Calculated properties

formula & space group & case & method & remark & result & observed \\
\hline
monoclinic ZrTiTe4 & P2/m & -3% uniaxial strain along [001] & BEEF-vdW & without LO-TO splitting & highest optical phonon frequency at Γ 229 cm^-1 & - \\
trigonal SnGe6C & P3m1 & +2.25% uniaxial strain along [0001] & r2SCAN & - & average transverse strain -0.360 % & - \\
Ba2SrGa3 & P-1 & - & PET-OMAD-S (machine-learned potential) & - & K_0 22 GPa & - \\
rhombohedral BaCrF6 & R-3m & at 12 GPa & WC & - & cell volume per atom 12.0 Å^3/atom & BaCrF6 (R-3m) at ambient pressure: volume = 13.83 Å³/atom (diffraction) \\
LaCoH6 & R-3m & -1.5% biaxial strain in the (0001) plane, other dimensions held & PBEsol & - & lowest Γ-point phonon frequency excluding acoustic modes (imaginary reported as negative) 114.7 cm^-1; mean high-frequency relative permittivity 8.705; n_∞ (orientational average) 2.950; birefringence (n_e − n_o) 0.037 & - \\
trigonal GeSi3 & P3m1 & +1.2% biaxial strain in the (0001) plane & mBEEF & - & energy relative to the unstrained structure 4.204 meV atom⁻¹; mean in-plane stress (negative in compression) 2.780 GPa & - \\
rhombohedral NaNCO & R-3 & - & HSE06 & - & computed band gap E_g 6.37 eV & - \\
monoclinic AlBN2 & Pm & +2% uniaxial strain along [100] & r2SCAN+rVV10 & without LO-TO splitting & highest optical phonon frequency at Γ 1421 cm^-1 & - \\
Al5PAs4 & R3m & - & r2SCAN & - & cell volume per atom 22.4 Å^3/atom & - \\
rhombohedral In3Al2As3Bi2 & R3m & on the lattice of In3Al2As3Sb2 & HSE06 & - & computed band gap E_g 0.00 eV & - \\
trigonal V2MoCo9 & P-3m1 & - & HSE06 & - & N(E) within ~0.4 eV of E_F 0.479 states/eV per atom; polycrystalline shear modulus in the Voigt-Reuss-Hill approximation 178.3 GPa; Young's modulus (Voigt–Reuss–Hill average) 444.5 GPa; highest zone-center phonon frequency of the computed cell 329.3 cm^-1; polycrystalline Poisson's ratio ν (Hill average) 0.247; longitudinal sound speed in the polycrystalline material 7.455 km/s & - \\
monoclinic KNa5H4F2 & Cm & - & r2SCAN & - & average bond length from K to its 6 closest atoms 2.572 Å; average bond length from Na to its 6 closest atoms 2.411 Å & - \\
tetragonal CuHg2AlSe4 & I-42m & - & PET-OMat-S (machine-learned potential) & - & second-order elastic constant C44 27.52 GPa; polycrystalline Poisson's ratio ν (Hill average) 0.331; longitudinal sound speed in the polycrystalline material 3.454 km/s; polycrystalline shear wave velocity 1.735 km/s; Debye temperature from elastic wave velocities 195.1 K & - \\
tetragonal TaFeRu2 & P4/mmm & - & LDA & - & net spin moment 0.37 Bohr magnetons per atom & - \\
monoclinic InAl2PAs2 & Cm & - & PBEsol & doubtful & direction-averaged hole mass m_h (harmonic mean) 0.220 mₑ & - \\
trigonal RbK3Na2Sb2 & P3m1 & - & PBEsol & - & direction-averaged hole mass m_h (harmonic mean) 0.672 mₑ; polycrystalline shear modulus in the Voigt-Reuss-Hill approximation 9.51 GPa; Young's modulus (Voigt–Reuss–Hill average) 23.49 GPa; second-order elastic constant C11 31.16 GPa; second-order elastic constant C12 9.42 GPa & - \\
rhombohedral MgAlPSe & R3m & - & PET-OMat-S (machine-learned potential) & - & K_0 60 GPa & - \\
monoclinic Ge4Si3C & Pm & -3.6% biaxial strain in the (100) plane & HSE12 & - & N(E) within ~0.2 eV of E_F 0.065 states/eV per atom; energy relative to the unstrained structure 36.22 meV atom⁻¹; mean in-plane stress (negative in compression) -9.148 GPa & - \\
rhombohedral YIn3O6 & R3 & - & r2SCAN+rVV10 & - & cell volume per atom 13.1 Å^3/atom & - \\
tetragonal LaRu2Al2 & I4/mmm & - & rMS-RPBEl & - & N(E) within ~0.2 eV of E_F 0.532 states/eV per atom & - \\
trigonal CsGeSbBr6 & P312 & on the lattice of CsSnSbBr6 & r2SCAN0 & - & computed min. direct gap 4.137 eV & - \\
tetragonal Ni7Al & I4/mmm & - & BLYP & - & net spin moment 0.31 Bohr magnetons per atom & - \\
monoclinic BaBi2O4 & C2/m & at 6 GPa & MACE-MPA-0+D3(BJ) (machine-learned potential) & - & cell volume per atom 17.1 Å^3/atom & - \\
rhombohedral CsScSe2 & R-3m & - & GW (G0W0@r2SCAN) & - & computed min. direct gap 3.464 eV & - \\
CsRbCa2P2 & P4mm & - & MS0 & - & cell volume per atom 34.4 Å^3/atom & - \\
tetragonal AsOBr & P4/nmm & - & SevenNet-0+D3(BJ) (machine-learned potential) & - & cell volume per atom 18.6 Å^3/atom & - \\
CuC2N3 & Cmcm & - & MS1 & doubtful & direction-averaged hole mass m_h (harmonic mean) 5.402 mₑ & - \\
orthorhombic SiC & Imm2 & - & r2SCAN & - & computed min. direct gap 2.070 eV & SiC (3C, F-43m): smallest direct gap = 6.0 eV (298 K) \\
orthorhombic HgCd3Te4 & Amm2 & on the lattice of HgZn3Te4 & HSE06 & - & computed min. direct gap 1.380 eV & Cd0.75Hg0.25Te (alloy, F-43m): optical gap = 1.03 eV (film, electrodeposited, annealed at 300 C, optical absorption) \\
MnNi3 & R-3m & - & PBEsol & - & computed band gap E_g 0.00 eV & MnNi3 (ordered fcc, Pm-3m): band gap = 0 eV (metallic, no gap) \\
rhombohedral Li2CN2 & R-3m & - & MACE-MPA-0 (machine-learned potential) & - & cell volume per atom 11.2 Å^3/atom & Li2CN2 (I4/mmm): volume = 11.78 Å³/atom (diffraction) \\
monoclinic Al4GaNPAs3 & Cm & - & PBEsol & doubtful & direction-averaged hole mass m_h (harmonic mean) 0.430 mₑ & - \\